Ga3AlAs2Sb2 [#160], +1% uniaxial deformation along [1-100]
functional: DFT-r2SCAN
lowest optical phonon frequency at Γ (imaginary shown as negative): 42.01 cm^-1

AgScMnCl6 [#149]
functional: DFT-r2SCAN
remark: without LO-TO splitting
highest optical phonon frequency at Γ: 297 cm^-1

indium antimonate [#82]
functional: DFT-HSE06
computed direct band gap: 4.137 eV

Mg4Nb2PdAu5 [I4/mmm]
functional: PET-OMat-S (machine-learned potential)
Hill shear modulus: 39.97 GPa
Young's modulus (Voigt–Reuss–Hill average): 106.6 GPa
highest Γ-point phonon frequency of the simulation cell: 295.0 cm^-1
mixing energy relative to Mg2NbPd3 and Mg2NbAu3 in the P4/mmm structure: -3.296 meV atom⁻¹
Hill-averaged Poisson ratio: 0.334
longitudinal sound speed in the polycrystalline material: 3.839 km s⁻¹

LiBS2 [I-42d]
functional: rev-vdW-DF2
CBM effective mass: 0.42 m_0

CsNa2SbSe3S [#8]
functional: DFT-r2SCAN
CBM effective mass: 0.88 m_0

ZrLiSi [#187]
functional: DFT-r2SCAN
ab-plane ρ × λ: 28.88 10⁻¹⁶ Ω m²
bulk resistivity × MFP, c direction: 9.704 10⁻¹⁶ Ω m²

CsRbS [P63/mmc]
functional: TASK
remark: doubtful
hole conductivity effective mass (directional harmonic mean): 1.241 m_0

β-gold monoselenide, +1.5% uniaxial deformation along [001]
functional: rVV10
electronic density of states near the Fermi level (within about 0.2 eV): 0.135 states/eV per atom
strain energy per atom: 0.497 meV atom⁻¹
longitudinal stress in uniaxial tension (+) or compression (−): 0.411 GPa

Fr2TlInI6 [Fm-3m]
functional: DFT-HSE06
remark: without LO-TO splitting
highest optical phonon frequency at Γ: 126 cm^-1

Li2CdSnBr6 [R3]
functional: DFT-PBEsol
mean atomic volume: 27 Å³/atom

titanium disulfide [#136], external pressure of 2 GPa
functional: GFN1-xTB (tight binding)
remark: doubtful: it relaxed to a cell whose proportions differ from the given one's by over 8%; without LO-TO splitting
highest optical phonon frequency at Γ: 390 cm^-1

3R-WS2 [R3m], +1.2% uniaxial strain along [1-100]
functional: rev-vdW-DF2
lowest optical phonon frequency at Γ (imaginary shown as negative): 288.7 cm^-1
orientation-averaged phonon thermal conductivity at 300 K: 114.9 W/m-K
lattice thermal conductivity κ⊥ (normal to c) at 300 K: 170.8 W/m-K
Tr(κL)/3 at 300 K with zero isotopic mass variance: 155.2 W/m-K
measured: unstrained WS2 (P63/mmc): thermal conductivity 53 W/(m K) (bilayer), thermal conductivity 124 W/(m K) (in the basal plane, 295 K)

RhGaS [Pmn21], +2% uniaxial strain along [010], other dimensions held
functional: AM05
strain energy per atom: 4.661 meV atom⁻¹
longitudinal stress in uniaxial tension (+) or compression (−): 4.534 GPa

Ti2InGa [#123]
functional: rVV10
electronic density of states near the Fermi level (within about 0.2 eV): 0.780 states/eV per atom
average electron speed at the Fermi level: 3.163 10⁵ m/s

Ag3Te2 [#99]
functional: DFT-PBEsol
elastic constant C33: 84.99 GPa
elastic constant C44: 7.68 GPa
direction-averaged Drude plasma frequency: 3.576 eV
bare in-plane plasma frequency ωp,ab: 3.799 eV
bare c-axis plasma frequency ωp,c: 3.083 eV
orientation-averaged ρλ product: 22.26 10⁻¹⁶ Ω m²

Hg5S2Se2Te [R3m]
functional: AM05
E_form: -0.2 eV/atom

B4N3As [#156], -1.2% equibiaxial strain in (0001)
functional: PET-MAD-S 1.6 (machine-learned potential)
mean atomic volume: 7 Å³/atom

KLiCdO2 [#156]
functional: vdW-DF-cx
CBM effective mass: 0.29 m_0

Ga2AlP2As [P-3m1]
functional: PET-OMAD-S (machine-learned potential)
remark: without LO-TO splitting
highest optical phonon frequency at Γ: 271 cm^-1

Al5P2Sb3 [#119]
functional: optB86b-vdW
remark: doubtful: it includes the strain energy of another functional's geometry
E_form: -0.3 eV/atom

AuSbS2 [#6]
functional: BEEF-vdW
computed direct band gap: 0.744 eV

InBiTa2O8 [#2], ε_biax = +1.6% in the (001) plane, all other strains zero
functional: MACE-MPA-0 (machine-learned potential)
strain energy per atom: 5.357 meV atom⁻¹
direction-averaged in-plane stress σip (positive for tension): 3.836 GPa

dinickel boride [#140], +2% equibiaxial strain in (001)
functional: HSE03
computed E_gap: 0.0 eV
measured: unstrained Ni2B (I4/mcm): band gap 0 eV (metallic, no gap)